{"formula": "K₂PbSeTe", "sg": "P2₁/m, no. 11", "xc": "DFT (r2SCAN)", "volume [Å³/atom]": 41.3}
{"formula": "ordered In₀.₆Al₀.₄P", "sg": "Cm, no. 8", "xc": "DFT (LDA)", "calculated band gap [eV]": 1.16, "observed": "In0.6Al0.4P (alloy, P63mc): band gap = 2.23 eV (nanostructure, 300 K, photoluminescence)"}
{"formula": "alpha2-trititanium aluminide", "case": "palladium dopant on an aluminum site, substituted fraction x = 1/6", "xc": "DFT (PBEsol)", "substitution energy [eV]": 0.46}
{"formula": "Mg3CdZn2Te3S3", "sg": "Pm", "xc": "hybrid DFT (HSE06)", "calculated band gap [eV]": 1.85}
{"formula": "CrZrTaC₃", "sg": "Imm2, no. 44", "xc": "PBEsol+DMFT", "largest lasting moment of a d shell in the paramagnet [μB]": 1.825, "largest instantaneous moment of a d shell [μB]": 2.506}
{"formula": "IrPd5", "sg": "P-6m2", "case": "(11-20) surface, 6.8 Å film", "xc": "DFT (LDA)", "remark": "doubtful: it includes the strain energy of another functional's geometry", "surface energy [J/m2]": 2.43}
{"formula": "YSn", "sg": "P2₁/m, no. 11", "xc": "MACE-MPA-0 (machine-learned potential)", "volume [Å³/atom]": 27.7}
{"formula": "ordered Sn₀.₄₃₇₅Ge₀.₃₇₅Si₀.₁₈₇₅", "sg": "P3m1, no. 156", "case": "neutral tin-site vacancy (site 7 of 7), 48-site supercell", "xc": "DFT (PBEsol)", "density of states within about 0.4 eV of the Fermi level [states/eV per atom]": 0.200}
{"formula": "(110) ordered NaCl₀.₈Br₀.₂ surface", "sg": "C2/m, no. 12", "case": "thickness t = 3.8 Å", "xc": "v2-sregTM", "electron affinity [eV]": 2.28}
{"formula": "Au3In4Sb2", "sg": "Immm", "case": "(100) surface, 9.3 Å film", "xc": "DFT (PBEsol)", "surface energy [J/m2]": 0.56}
{"formula": "(101̄1) Rh₃Sn₄ surface", "sg": "R3̄m, no. 166", "case": "thickness t = 10.5 Å", "xc": "DFT (PBEsol)", "surface energy [J/m2]": 1.08}
{"formula": "(110) Ba₂Zn surface", "sg": "I4/mmm, no. 139", "case": "thickness t = 8.6 Å", "xc": "DFT (LDA)", "density of states within about 0.2 eV of the Fermi level [states/eV per atom]": 1.041}
{"formula": "(100) Hf₂Ga₅ surface", "sg": "P4/mbm, no. 127", "case": "thickness t = 14.0 Å", "xc": "DFT (PBEsol)", "density of states within about 0.2 eV of the Fermi level [states/eV per atom]": 0.695}
{"formula": "(100) NbW₂Mo₄ surface", "sg": "I4mm, no. 107", "case": "thickness t = 7.9 Å", "xc": "vdW-DF3-opt2", "remark": "doubtful: it includes the strain energy of another functional's geometry", "surface energy [J/m2]": 3.80}
{"formula": "(0001) Mn₂Ga₂Sn surface", "sg": "P3̄m1, no. 164", "case": "thickness t = 14.9 Å", "xc": "optPBE-vdW", "work function [eV]": 4.58}
{"formula": "nickel(II) telluride (NiTe)", "sg": "R3m, no. 160", "case": "selenium dopant on a tellurium site, substituted fraction x = 1/15", "xc": "DFT (r2SCAN)", "substitution energy [eV]": -0.12}
{"formula": "(112̄0) PtNi₂Cu₃ surface", "sg": "P3m1, no. 156", "case": "thickness t = 3.9 Å", "xc": "DFT (PBEsol)", "surface energy [J/m2]": 2.20}
{"formula": "BaCa2P2", "sg": "P-3m1", "case": "(10-11) surface, 7.2 Å film", "xc": "vdW-DF2", "ionization energy [eV]": 3.72}
{"formula": "W₃MoSSe₇", "sg": "Pm, no. 6", "case": "neutral tungsten-site vacancy (site 2 of 3), 24-site supercell", "xc": "hybrid DFT (HSE06)", "calculated gap between filled and empty levels [eV]": 0.000}
{"formula": "2H-TaS2", "sg": "P63/mmc", "case": "Rh substituting for Ta, 1 in 8", "xc": "rVV10", "remark": "doubtful: the cells may differ in a second way, such as a distortion that only some of them made, so their differences needn't come from the stated change", "density of states within about 0.4 eV of the Fermi level [states/eV per atom]": 0.436}
{"formula": "Y2Co12P7", "sg": "P-6", "case": "S substituting for P (site 1 of 3), 1 in 14", "xc": "DFT (r2SCAN)", "mean distance from the doped site to its 3 nearest neighbours [Å]": 2.077}
{"formula": "(112̄0) IrRh₂CoAl₄ surface", "sg": "R3̄m, no. 166", "case": "thickness t = 8.3 Å", "xc": "hybrid DFT (HSE06)", "work function [eV]": 4.89}
{"formula": "(100) Nb₂Rh₅Pt₅ surface", "sg": "C2/m, no. 12", "case": "thickness t = 5.2 Å", "xc": "HISS", "work function [eV]": 4.73}
{"formula": "Hf3PdNiSi3", "sg": "Amm2", "case": "neutral Pd-on-Hf antisite (next to 6 Hf, 4 Pd and 5 Si), 48-atom cell", "xc": "DFT (r2SCAN)", "density of states within about 0.4 eV of the Fermi level [states/eV per atom]": 0.409}